| Crystal | Symmetry | Case | experimental value | Method | Remark | Result |
|---|---|---|---|---|---|---|
| 12R-Ba4ZrRu3O12 | - | - | - | r²SCAN | - | total magnetic moment per atom 0.00 μB/atom |
| rhombohedral Ag3 Cs2 Rb1 Sb2 | R-3m, rhombohedral | - | - | HSE | - | calculated Eg 1.87 eV |
| tetragonal Ru2 Si2 Zr1 | I4/mmm, tetragonal | - | - | r²SCAN | - | density 7.48 g/cm^3; E_hull (compound itself excluded from the hull) 26 meV atom⁻¹; E_coh 6.36 eV per atom; Fermi-level density of states 0.32 per eV per atom |
| triclinic As1 Fe1 Ni1 O5 | P-1, triclinic | - | - | r2SCAN+U | - | density 5.08 g/cm^3; E_hull (compound itself excluded from the hull) 7 meV atom⁻¹ |
| trigonal Ho1 Li1 O2 | P3m1, trigonal | - | - | r²SCAN | 4f levels left out | calculated Eg 5.22 eV |
| Li2CoTiO4 | C2 | - | - | r²SCAN | - | formation enthalpy -2.39 eV per atom |
| trigonal O6 Sr1 Te1 Ti1 | P312, trigonal | - | - | HSE | - | calculated direct gap Eg^dir 4.49 eV |
| tetragonal Gd1 Ge1 Rh2 Si1 | I4mm, tetragonal | temperature: 1200 | - | PET-OMat, by classical dynamics at 300 K | - | αL(300 K) from MD with a universal MLIP 11.0 ×10⁻⁶ K⁻¹ |
| orthorhombic Br3 Ca1 Rb1 | Pnma, orthorhombic | - | - | r2SCAN+rVV10 | - | density 3.55 g/cm^3; E_hull (compound itself excluded from the hull) 6 meV atom⁻¹; E_coh 3.71 eV per atom |
| monoclinic Li4 O6 Ti1 Zr1 | C2, monoclinic | gap: G0W0, wavelength: 589, thickness: 500 | - | r2SCAN with independent particles and G0W0's gap, at 589 nm | - | n at 589 nm (for ħω < direct Eg) 2.00; birefringence at 589 nm (if below the direct band gap) 0.083 |
| rhombohedral Au3 I13 Pb2 | R-3, rhombohedral | - | - | GGA-PBE | - | formation enthalpy -0.27 eV per atom |
| trigonal Bi2 O6 Sr1 | P-31m, trigonal | - | volume 15.77 Å³/atom (diffraction) | r2SCANh | - | volume per atom 15.8 Å3/atom |
| tetragonal C4 Ta2 Ti1 V1 | I4/mmm, tetragonal | - | - | r²SCAN | - | volume per atom 10.5 Å3/atom |
| LiNiSnO4 | Imma | - | - | r2SCAN+U | - | total magnetic moment per atom 0.14 μB/atom |
| orthorhombic Cs4 Fe1 I2 N2 | Immm, orthorhombic | - | - | r2SCAN+rVV10 | - | formation enthalpy -0.79 eV per atom |
| tetragonal As4 Rh6 Sr1 | I4mm, tetragonal | - | - | r²SCAN | - | density 8.81 g/cm^3; E_hull (compound itself excluded from the hull) 210 meV atom⁻¹; E_coh 4.66 eV per atom; Fermi-level density of states 0.71 per eV per atom |
| tetragonal Hf1 Li2 Mg1 O4 | I-4m2, tetragonal | - | - | r2SCANh | - | total magnetic moment per atom 0.00 μB/atom |
| triclinic O8 V7 | P-1, triclinic | - | - | r2SCAN+U | - | volume per atom 10.3 Å3/atom |
| monoclinic Li1 O2 Pd1 | C2/m, monoclinic | - | - | r²SCAN | - | highest magnetic moment on any atom 0.51 Bohr magnetons; saturation magnetisation μ_0M_s 0.00 T; energetic preference for ferromagnetism over the lowest-lying alternative ordering -5 meV per magnetic atom |
| triclinic B2 Mg1 O5 Pb1 | P-1, triclinic | - | - | an optimally tuned hybrid with spin-orbit coupling | - | calculated Eg 4.58 eV |
| orthorhombic Lu2 Mn6 O9 | Cmcm, orthorhombic | - | - | r2SCAN+U | - | volume per atom 11.7 Å3/atom |
| trigonal Fe6 Mn2 Sc1 Ti3 | P3m1, trigonal | - | - | r²SCAN | - | total magnetic moment per atom 1.12 μB/atom |
| orthorhombic K4 Mo1 O8 S1 | F222, orthorhombic | - | - | r²SCAN | - | volume per atom 18.2 Å3/atom |
| trigonal Ag1 In3 La2 | P3m1, trigonal | - | - | r²SCAN | - | volume per atom 27.9 Å3/atom |
| orthorhombic Ca1 In4 Ni1 | Cmcm, orthorhombic | - | volume 22.13 Å³/atom (diffraction) | GGA-PBE | - | volume per atom 23.2 Å3/atom |
| tetragonal Cu2 In1 Y2 | P4/mbm, tetragonal | - | - | r²SCAN | - | bulk elastic modulus 77 GPa |
| cubic Ga1 Ru1 Tc1 U1 | F-43m, cubic | - | - | GGA-PBE | - | volume per atom 16.9 Å3/atom |
| NbAl7 | P4/mmm | - | - | r²SCAN | - | formation enthalpy -0.15 eV per atom |
| orthorhombic Br2 N2 V1 | Immm, orthorhombic | - | - | HSE06+D3 | - | highest magnetic moment on any atom 1.99 Bohr magnetons; saturation magnetisation μ_0M_s 0.00 T |
| monoclinic B1 Cu1 S2 | P21/c, monoclinic | - | - | r²SCAN | - | formation enthalpy -0.31 eV per atom |
| monoclinic Cl4 Cr1 V1 | C2/c, monoclinic | element: Cr | - | r2SCAN+U+V | - | average linear-response Hubbard U (r2SCAN) 5.62 eV; mean extended Hubbard parameter V for metal–ligand pairs (r2SCAN, linear response) 0.31 eV |
| tetragonal Fe1 O6 Sr2 Ti1 | P4/mmm, tetragonal | - | - | r2SCAN+U | - | formation enthalpy -2.83 eV per atom |